Simulation summary

| Crystal | Symmetry | System | Functional | Remark | Result | experiment |
|---|---|---|---|---|---|---|
| TiZrGe₂O₈ | #71 | under 5 GPa | HSE06 hybrid DFT | - | lowest optical phonon at the zone centre (negative if imaginary) 67.18 cm⁻¹ | - |
| NbO-type WN | - | - | SCAN | - | density of states within about 0.2 eV of the Fermi level 0.249 states/eV per atom | - |
| Ag2ZnSnS4 | I-4 | - | r2SCAN meta-GGA | - | volume 23.0 Å³ per atom | - |
| BaCaTe2 | P4/mmm | - | PBEsol+D3 | - | volume 36.5 Å³ per atom | - |
| Ni₂Ta₅ | #139 | - | DFT-LDA | doubtful: it includes the strain energy of another functional's geometry | energy of formation -0.11 eV per atom | - |
| ThLi₂Br₆ | #162 | - | BEEF-vdW | - | volume 32.1 Å³ per atom | - |
| Ba2Zn3Sn | Pmm2 | - | PBEsol+D3(BJ) | - | density of states within about 0.2 eV of the Fermi level 0.683 states/eV per atom | - |
| SrS₄ | #15 | - | HSE06 hybrid DFT | - | theoretical band gap 0.00 eV | - |
| K2SeO3 | P-3m1 | - | DFT (PBEsol) | - | mean electronic relative permittivity 2.647; long-wavelength refractive index (mean over directions) 1.627; birefringence (extraordinary less ordinary index) -0.058 | - |
| La5AuS8 | I-4 | - | r2SCAN meta-GGA | - | hole mass (harmonic mean over directions) 0.968 m_e | - |
| L10 IrV | - | biaxially strained by -0.5% in the (100) plane | r2SCAN meta-GGA | without LO-TO splitting | top optical phonon 249 cm⁻¹ | - |
| PdMn₂Nb₃ | #123 | - | HSE06 hybrid DFT | - | theoretical band gap 0.00 eV | - |
| Cu3AsSe4 | I-42m | - | PBEsol+D3(BJ) | - | density of states within about 0.2 eV of the Fermi level 0.339 states/eV per atom | - |
| BiMgKBr₆ | #149 | - | DFT-LDA | - | volume 31.9 Å³ per atom | - |
| CrB-type NiB | - | sheared by +6.75% between the [100] and [010] axes | HSEsol | - | density of states within about 0.2 eV of the Fermi level 0.191 states/eV per atom; mean Fermi velocity 6.882 10⁵ m/s; energy relative to the unstrained cell 17.21 meV/atom; shear stress 10.62 GPa | - |
| AgY₂Mg | #225 | - | DFT (PBEsol) | - | elastic constant C44 34.19 GPa; Drude plasma energy (mean over directions) 3.416 eV; resistivity times mean free path, ρλ (mean over directions) 15.15 10⁻¹⁶ Ω m²; Poisson's ratio (Hill average) 0.315; longitudinal speed of sound in a polycrystal 4.130 km/s; transverse speed of sound in a polycrystal 2.145 km/s | - |
| Ba2SiTe4 | P21/m | - | PET-OMat-S (machine-learned potential) | - | energy of formation -1.07 eV per atom | - |
| Au₃AgC₄N₄S₄ | #6 | - | PET-OMAD-S+D3(BJ) (machine-learned potential) | - | highest zone-centre vibration of the computed cell 2175 cm⁻¹ | - |
| Ni₂YSi₂ | #139 | biaxially strained by +1% in the (110) plane | HSE06 hybrid DFT | without LO-TO splitting | top optical phonon 365 cm⁻¹ | - |
| ordered Al₀.₂₅In₀.₇₅N | #215 | in the unit cell of ScIn₃N₄ | mBEEF | - | theoretical smallest direct gap 0.514 eV | - |
| CaMg2In2N4 | Cm | - | DFT (PBEsol) | - | shear modulus (Hill average) 45.94 GPa; Young's modulus (Hill average) 120.1 GPa; Poisson's ratio (Hill average) 0.307; longitudinal speed of sound in a polycrystal 5.847 km/s; transverse speed of sound in a polycrystal 3.085 km/s | - |
| ZrSeTe | #156 | - | r2SCAN+D3(BJ) | - | volume 28.2 Å³ per atom | - |
| InZnAg₂ | #65 | - | HSE06 hybrid DFT | without LO-TO splitting | top optical phonon 163 cm⁻¹ | - |
| ZnK₂O₂ | #72 | - | DD-RSH-CAM | - | theoretical band gap 5.76 eV | - |
| Al₃Ba₂Si | #187 | - | r2SCAN meta-GGA | - | density of states within about 0.2 eV of the Fermi level 0.592 states/eV per atom; Drude plasma energy (mean over directions) 3.029 eV; Drude plasma energy (in the basal plane) 3.631 eV; Drude plasma energy (along c) 1.074 eV; resistivity times mean free path, ρλ (mean over directions) 24.14 10⁻¹⁶ Ω m²; resistivity times mean free path, ρλ (in the basal plane) 16.97 10⁻¹⁶ Ω m² | - |
| AlIrRuHf | #216 | -1% axial strain in the [111] direction | MACE-MPA-0 (machine-learned potential) | - | energy relative to the unstrained cell 1.507 meV/atom; uniaxial stress, positive in tension -3.151 GPa | - |
| Y₃LaSb₂Se₂ | #6 | - | r2SCAN meta-GGA | - | volume 28.1 Å³ per atom | - |
| V₂Mg₃O₈ | #64 | biaxially strained by -0.5% in the (001) plane | r2SCAN meta-GGA | - | lowest optical phonon at the zone centre (negative if imaginary) 143.6 cm⁻¹; mean electronic relative permittivity 3.566; long-wavelength refractive index (mean over directions) 1.888 | - |
| SnPb₅S₄Se₂ | #164 | biaxially strained by +1.2% in the (112̄0) plane | r2SCAN meta-GGA | - | energy relative to the unstrained cell 2.468 meV/atom; mean in-plane stress, positive in tension 1.190 GPa | - |
| ZnSe | R3m | +1% biaxial strain in the (0001) plane | Stillinger-Weber (force field) | without LO-TO splitting | top optical phonon 334 cm⁻¹ | unstrained ZnSe (zinc blende, F-43m): highest zone-centre phonon = 205 cm⁻¹ (powder, 300 K, Raman scattering) |
| PtSrGe₃ | #107 | under 5 GPa | N12 | - | volume 19.0 Å³ per atom | - |
| Ga₄NP₂As | #121 | - | HSE06 hybrid DFT | - | theoretical band gap 1.52 eV | - |